BEEF-vdW run on FeRuSr₂O₆ (No. 12), under uniaxial strain of -0.5% in the [100] direction (remark: doubtful: the result may owe much to the strain of another method's geometry) finished: magnetic moment per atom = 0.70 μ_B/atom
PET-OMAD-S+D3(BJ) (machine-learned potential) run on TaLa₃S₇ (No. 63), biaxially strained by +3% in the (001) plane finished: volume = 23.1 Å³/atom
PET-OMat-S (machine-learned potential) run on Cr2Co3Sn2 (R3m) finished: bulk elastic modulus = 122 GPa
GGA-PBEsol run on Ni₂MgO₄ (No. 63) finished: magnetic moment per atom = 0.23 μ_B/atom
r2SCAN meta-GGA run on Co₇Mn (No. 225), biaxially strained by +1% in the (110) plane finished: computed bandgap = 0.00 eV
PET-OMat-S (machine-learned potential) run on Cr2TiTe2Se2 (Cm), -0.5% uniaxial strain along [100] finished: strain energy per atom = 0.117 meV per atom, stress along the uniaxial loading direction (positive for tension) = -0.340 GPa
GGA-PBEsol run on Ti2ZnGa (P4/mmm) finished: elastic Debye temperature θD = 403.7 K
HSE12s run on PbSn₄Ge₃Se₂Te₆ (No. 6) finished: computed minimum direct band gap = 0.385 eV
GGA-PBEsol run on Ta2PtSi2 (Immm), on the lattice of Zr2PtSi2 finished: average nearest-neighbor distance = 2.528 angstrom, mean distance d_avg of the 15 nearest atoms from the Ta site = 3.075 angstrom
HSE06 hybrid DFT run on TlCaNaGe (No. 216), lattice parameters set to NaCaTlSn values finished: computed bandgap = 0.00 eV
rev-vdW-DF2 run on MgCdSn4O6 (Pm), -2% biaxial strain in the (001) plane (remark: doubtful: the gap is so narrow that the bands may be crossed or inverted) finished: computed minimum direct band gap = 1.098 eV
rVV10 run on C₂₀H₁₆Br₂ (No. 2), biaxially strained by +1.6% in the (001) plane finished: volume = 10.4 Å³/atom; vs experimental value: unstrained C20H16Br2 (P-1): volume 10.60 Å³/atom (133 K, diffraction)